DFT results

With PET-MAD-S 1.6 (machine-learned potential), we obtain for AgHfScTe4 in Imma a shear modulus (Hill average) of 15.68 GPa, a Young's modulus (Hill average) of 42.67 GPa, a Poisson's ratio (Hill average) of 0.361, a longitudinal speed of sound in a polycrystal of 3.341 km/s, a transverse speed of sound in a polycrystal of 1.560 km/s and an elastic Debye temperature of 166.5 K.

Calculations on Co3NiPd2Sn2 in P-4m2 with MACE-MPA-0 (machine-learned potential) (remark: doubtful: it relaxed to a cell whose proportions differ from the given one's by over 8%) yield a shear modulus (Hill average) of 38.87 GPa, a Young's modulus (Hill average) of 106.5 GPa, an elastic constant C11 of 184.0 GPa, an elastic constant C12 of 117.6 GPa, an elastic constant C13 of 126.3 GPa and an elastic constant C33 of 141.1 GPa.

With MACE-MPA-0 (machine-learned potential), we obtain for Ag3Al2InSe6 in I-42d a shear modulus (Hill average) of 14.73 GPa, a Young's modulus (Hill average) of 40.02 GPa, an energy relative to the I-4 order of 0.290 meV/atom, a Poisson's ratio (Hill average) of 0.359, a longitudinal speed of sound in a polycrystal of 3.647 km/s and a transverse speed of sound in a polycrystal of 1.712 km/s.

Calculations on Sn2Ta in P6222 with PET-OMAD-S (machine-learned potential) yield a shear modulus (Hill average) of 71.16 GPa, a Young's modulus (Hill average) of 180.2 GPa, an energy relative to the Fddd structure of 106.3 meV/atom, a Poisson's ratio (Hill average) of 0.266, a longitudinal speed of sound in a polycrystal of 4.404 km/s and a transverse speed of sound in a polycrystal of 2.487 km/s.

With MACE-MPA-0 (machine-learned potential), we obtain for Li2Sb4Sr3Zn2 in P-3m1 a shear modulus (Hill average) of 23.42 GPa, a Young's modulus (Hill average) of 58.62 GPa, an elastic constant C11 of 81.07 GPa, an elastic constant C12 of 23.27 GPa, an elastic constant C13 of 24.30 GPa and an elastic constant C33 of 54.07 GPa.

With PET-OMat-S (machine-learned potential), we obtain for GePbSi3 in Imm2 a shear modulus (Hill average) of 37.21 GPa, a Young's modulus (Hill average) of 92.31 GPa, a Poisson's ratio (Hill average) of 0.240, a longitudinal speed of sound in a polycrystal of 4.715 km/s, a transverse speed of sound in a polycrystal of 2.756 km/s and an elastic Debye temperature of 312.5 K.

With PET-MAD-S 1.6 (machine-learned potential), we obtain for BaFScTe2 in P4/mmm a shear modulus (Hill average) of 33.60 GPa, a Young's modulus (Hill average) of 83.29 GPa, an elastic constant C11 of 106.7 GPa, an elastic constant C12 of 29.79 GPa, an elastic constant C13 of 18.58 GPa and an elastic constant C33 of 132.4 GPa.

Calculations on K2ZnCl4 in C2/m with GGA-PBEsol yield a shear modulus (Hill average) of 9.56 GPa, a Young's modulus (Hill average) of 24.40 GPa, a Poisson's ratio (Hill average) of 0.276, a longitudinal speed of sound in a polycrystal of 3.363 km/s and a transverse speed of sound in a polycrystal of 1.871 km/s.

With PET-OMat-S (machine-learned potential), we obtain for Ba2Cu2Te2Se in C2/m a shear modulus (Hill average) of 7.52 GPa, a Young's modulus (Hill average) of 20.92 GPa, a Poisson's ratio (Hill average) of 0.391, a longitudinal speed of sound in a polycrystal of 2.849 km/s, a transverse speed of sound in a polycrystal of 1.205 km/s and an elastic Debye temperature of 125.5 K.

With PET-OMat-S (machine-learned potential), we obtain for CrFePt2 in C2/m a shear modulus (Hill average) of 105.9 GPa, a Young's modulus (Hill average) of 276.7 GPa, a highest zone-centre vibration of the computed cell of 268.1 cm⁻¹, an energy relative to the Pmm2 order of -5.022 meV/atom, a Poisson's ratio (Hill average) of 0.306 and a longitudinal speed of sound in a polycrystal of 4.938 km/s.

Calculations on CrMoN4W2 in P-6 with PET-OMat-S (machine-learned potential) yield a shear modulus (Hill average) of 191.2 GPa, a Young's modulus (Hill average) of 485.4 GPa, a highest zone-centre vibration of the computed cell of 634.4 cm⁻¹, an energy relative to the P-6m2 order of -7.782 meV/atom, a Poisson's ratio (Hill average) of 0.269 and a longitudinal speed of sound in a polycrystal of 7.038 km/s.

Calculations on ErPt4Si3Sr2 in P-4m2 with PET-OMat-S (machine-learned potential) yield a shear modulus (Hill average) of 26.22 GPa, a Young's modulus (Hill average) of 72.36 GPa, an elastic constant C11 of 129.1 GPa, an elastic constant C12 of 67.64 GPa, an elastic constant C13 of 97.15 GPa and an elastic constant C33 of 142.7 GPa.

Calculations on MnZn2 in Pmn21 with SevenNet-l3i5 (machine-learned potential) yield a shear modulus (Hill average) of 26.74 GPa, a Young's modulus (Hill average) of 73.19 GPa, a Poisson's ratio (Hill average) of 0.369, a longitudinal speed of sound in a polycrystal of 4.201 km/s, a transverse speed of sound in a polycrystal of 1.915 km/s and an elastic Debye temperature of 266.0 K.

Calculations on AsFrKNa in P-3m1 with GGA-PBEsol yield a shear modulus (Hill average) of 5.38 GPa, a Young's modulus (Hill average) of 12.80 GPa, an elastic constant C11 of 27.96 GPa, an elastic constant C12 of 7.99 GPa, an elastic constant C13 of 3.54 GPa and an elastic constant C33 of 3.81 GPa.

Calculations on In3MnNi2 in P4/mmm with MACE-MPA-0 (machine-learned potential) yield a shear modulus (Hill average) of 29.03 GPa, a Young's modulus (Hill average) of 78.95 GPa, an elastic constant C11 of 110.7 GPa, an elastic constant C12 of 84.16 GPa, an elastic constant C13 of 86.93 GPa and an elastic constant C33 of 106.5 GPa.

With EAM (force field), we obtain for Co2Ni3Pd2 in Cm a shear modulus (Hill average) of 53.74 GPa, a Young's modulus (Hill average) of 144.9 GPa, a Poisson's ratio (Hill average) of 0.348, a longitudinal speed of sound in a polycrystal of 4.857 km/s, a transverse speed of sound in a polycrystal of 2.343 km/s and an elastic Debye temperature of 339.9 K.

With PET-OMat-S (machine-learned potential), we obtain for Cr5W2 in I4/mmm a shear modulus (Hill average) of 106.8 GPa, a Young's modulus (Hill average) of 274.5 GPa, an elastic constant C11 of 388.1 GPa, an elastic constant C12 of 102.6 GPa, an elastic constant C13 of 134.4 GPa and an elastic constant C33 of 400.1 GPa.

With HSE, we obtain for FeLaO6SnSr in Pc (remark: not the ground state) a shear modulus (Hill average) of 81.77 GPa, a Young's modulus (Hill average) of 211.3 GPa, a largest spin moment on one atom of 4.179 μB, a Poisson's ratio (Hill average) of 0.292, a longitudinal speed of sound in a polycrystal of 6.550 km/s and a transverse speed of sound in a polycrystal of 3.549 km/s.

Calculations on MgIn2SnN4 in I-42m (on the lattice of MgIn2GeN4) with GGA-PBEsol yield a shear modulus (Hill average) of 47.97 GPa, a Young's modulus (Hill average) of 132.5 GPa, an elastic constant C11 of 227.0 GPa, an elastic constant C12 of 165.4 GPa and an elastic constant C13 of 173.2 GPa.

With MACE-MPA-0 (machine-learned potential), we obtain for ClHgI3In2Pb in P1 (P1 order with 40% unlike pairs) a shear modulus (Hill average) of 4.74 GPa, a Young's modulus (Hill average) of 11.94 GPa, a highest zone-centre vibration of the computed cell of 129.7 cm⁻¹, an energy relative to the Cm order with 42% unlike pairs of -2.355 meV/atom, a Poisson's ratio (Hill average) of 0.261 and a longitudinal speed of sound in a polycrystal of 1.645 km/s.

Calculations on AgAs6CuSi4 in Cm with SevenNet-0 (machine-learned potential) yield a shear modulus (Hill average) of 14.72 GPa, a Young's modulus (Hill average) of 40.89 GPa, a Poisson's ratio (Hill average) of 0.389, a longitudinal speed of sound in a polycrystal of 4.194 km/s, a transverse speed of sound in a polycrystal of 1.787 km/s and an elastic Debye temperature of 214.6 K.

Calculations on Cu3Pt2 in I4/mmm with PET-MAD-S 1.6 (machine-learned potential) yield a shear modulus (Hill average) of 59.00 GPa, a Young's modulus (Hill average) of 159.6 GPa, an elastic constant C11 of 260.9 GPa, an elastic constant C12 of 128.3 GPa, an elastic constant C13 of 168.1 GPa and an elastic constant C33 of 186.8 GPa.

Calculations on Al3Cr4Hf in P4/mmm with PET-OMat-S (machine-learned potential) yield a shear modulus (Hill average) of 66.64 GPa, a Young's modulus (Hill average) of 166.9 GPa, an elastic constant C11 of 166.4 GPa, an elastic constant C12 of 104.8 GPa, an elastic constant C13 of 71.77 GPa and an elastic constant C33 of 180.8 GPa.

With r²SCAN, we obtain for CaB2O4 (calcium metaborate) in Cccm a shear modulus (Hill average) of 76.45 GPa, a Young's modulus (Hill average) of 188.6 GPa, a Poisson's ratio (Hill average) of 0.234, a longitudinal speed of sound in a polycrystal of 8.443 km/s and a transverse speed of sound in a polycrystal of 4.977 km/s.

Calculations on O7Sc2Sr3 in I4/mmm with MACE-MPA-0 (machine-learned potential) yield a shear modulus (Hill average) of 41.85 GPa, a Young's modulus (Hill average) of 111.1 GPa, an elastic constant C11 of 208.9 GPa, an elastic constant C12 of 57.05 GPa, an elastic constant C13 of 60.38 GPa and an elastic constant C33 of 191.7 GPa.

With SevenNet-0 (machine-learned potential), we obtain for InN8ScY6 in C2/m a shear modulus (Hill average) of 82.54 GPa, a Young's modulus (Hill average) of 210.6 GPa, a Poisson's ratio (Hill average) of 0.276, a longitudinal speed of sound in a polycrystal of 6.742 km/s, a transverse speed of sound in a polycrystal of 3.750 km/s and an elastic Debye temperature of 513.0 K.

Calculations on B2N2SSc8Se3 in C2/m with PET-OMAD-S (machine-learned potential) yield a shear modulus (Hill average) of 81.25 GPa, a Young's modulus (Hill average) of 196.6 GPa, a Poisson's ratio (Hill average) of 0.210, a longitudinal speed of sound in a polycrystal of 7.038 km/s, a transverse speed of sound in a polycrystal of 4.264 km/s and an elastic Debye temperature of 559.7 K.

Calculations on ZrGeO4 (zirconium orthogermanate) in C2/m with SevenNet-0+D3(BJ) (machine-learned potential) yield a shear modulus (Hill average) of 33.48 GPa, a Young's modulus (Hill average) of 92.54 GPa, a Poisson's ratio (Hill average) of 0.382, a longitudinal speed of sound in a polycrystal of 6.080 km/s, a transverse speed of sound in a polycrystal of 2.656 km/s and an elastic Debye temperature of 377.0 K.

With PET-OMat-S (machine-learned potential), we obtain for ordered HfSe0.75S0.25 in C2 a shear modulus (Hill average) of 81.02 GPa, a Young's modulus (Hill average) of 203.3 GPa, a Poisson's ratio (Hill average) of 0.255, a longitudinal speed of sound in a polycrystal of 4.774 km/s, a transverse speed of sound in a polycrystal of 2.739 km/s and an elastic Debye temperature of 340.1 K.

Calculations on CdCu2Se3SnTe in Aem2 with PET-OMAD-S (machine-learned potential) yield a shear modulus (Hill average) of 18.74 GPa, a Young's modulus (Hill average) of 50.57 GPa, a highest zone-centre vibration of the computed cell of 219.9 cm⁻¹, an energy relative to the Cm order of 1.828 meV/atom, a Poisson's ratio (Hill average) of 0.349 and a longitudinal speed of sound in a polycrystal of 3.692 km/s.

With SevenNet-l3i5 (machine-learned potential), we obtain for Nb (columbium) in Fd-3m a shear modulus (Hill average) of 35.08 GPa, a Young's modulus (Hill average) of 99.14 GPa, an elastic constant C11 of 223.4 GPa, an elastic constant C12 of 173.3 GPa, an elastic constant C44 of 43.92 GPa and a Poisson's ratio (Hill average) of 0.413. When Nb (Im-3m) is measured, the shear modulus is 37 GPa, the Young's modulus is 105 GPa (293 K, isotropic aggregate) and the Poisson's ratio is 0.4 (polycrystal, 295 K).

With PET-OMat-S (machine-learned potential), we obtain for PtS4Sn in P-4m2 a shear modulus (Hill average) of 27.83 GPa, a Young's modulus (Hill average) of 69.05 GPa, a highest zone-centre vibration of the computed cell of 340.9 cm⁻¹, an energy relative to the Imma order of 3.060 meV/atom, a Poisson's ratio (Hill average) of 0.240 and a longitudinal speed of sound in a polycrystal of 3.896 km/s.